DFT results

HSE03 gives half-Heusler TiNiGe a calculated smallest direct gap of 1.677 eV.

DFT-PBEsol predicts that NaCl-type BaTe (at 3 GPa) has a calculated smallest direct gap of 1.575 eV.

DFT-HSE06 predicts that Al2BP3 (P3m1, #156) (-0.8% biaxial strain in the (0001) plane) has a calculated smallest direct gap of 2.151 eV.

HSE06@PBE gives zinc-blende ZnO (+1.5% biaxial strain in the (001) plane, other dimensions held) a calculated smallest direct gap of 2.350 eV. As measured, unstrained ZnO (zinc blende, F-43m) has a band gap of 3.27 eV.

PBE+D3(BJ) predicts that BaCO3 (R3m, #160) (+4.5% uniaxial strain along [0001]) has a calculated smallest direct gap of 4.555 eV.

HSE06@PBE gives B3 AlAs (-0.8% uniaxial strain along [001]) a calculated smallest direct gap of 2.759 eV. Experimentally, unstrained AlAs (F-43m) has a smallest direct gap of 2.9 eV (300 K).

DFT-PBE gives wurtzite BN (at 16 GPa) a calculated smallest direct gap of 8.431 eV. When BN (hexagonal (layered), P63/mmc) is measured, the smallest direct gap is 6.42 eV (film, 300 K, photocurrent excitation spectroscopy).

HSE06@PBE gives InAlPAs (Pmm2, #25) (-1.5% biaxial strain in the (001) plane, other dimensions held) a calculated smallest direct gap of 1.995 eV.

GW (G0W0 from PBE) gives rock-salt SrSe (-2.4% uniaxial strain along [110], other dimensions held) a calculated smallest direct gap of 3.941 eV. Experiment gives unstrained SrSe (NaCl structure, Fm-3m) a smallest direct gap of 4.47 eV (2 K, at X).

GW (G0W0 from PBE) gives 3C-SiC (F-43m) (+2.4% uniaxial strain along [110]) a calculated smallest direct gap of 5.389 eV. Experiment gives unstrained SiC (3C, F-43m) a smallest direct gap of 6.0 eV (298 K).

HSE06@PBE gives cubic Li2S (+1.5% biaxial strain in the (110) plane) a calculated smallest direct gap of 5.224 eV.

PW91 gives zinc-blende GaAs (F-43m) (-2% biaxial strain in the (001) plane) a calculated smallest direct gap of 0.514 eV. In the lab, unstrained GaAs (zincblende, F-43m) shows a band gap of 1.43 eV.

HSE06@PBE gives SrCd2P2 (P-3m1, #164) a calculated smallest direct gap of 1.573 eV. When SrCd2P2 (P-3m1) is measured, the band gap is 1.29 eV (a direct gap, at 298 K, by photoluminescence, on a powder).

HSE06@PBE gives CaMg2Sb2 (P-3m1) a calculated smallest direct gap of 1.986 eV.

GW (G0W0 from PBE) gives Al2AsSb (P-4m2, #115) (+1.2% uniaxial strain along [001]) a calculated smallest direct gap of 1.310 eV.

HSE06@PBE predicts that Ga2BAs3 (I-4m2, #119) has a calculated smallest direct gap of 1.251 eV.